sphalerite-type cadmium selenide; r2SCAN+D4; V/N: 29 Å3/atom; vs expt.: CdSe (P63mc): volume 28.05 Å³/atom (diffraction)
OsTe2 in Pa-3; HSE06; unit cell dimension a: 6.389 Å; vs expt.: a = 6.38 Å (C2 (pyrite type), diffraction)
kagome Sn2Fe3; r2SCAN, corrected for spin-orbit coupling; formation enthalpy: 0.1 eV per atom
Ir2La in Fd-3m, #227; LDA; V/N: 18 Å3/atom; vs expt.: volume 18.92 Å³/atom (diffraction)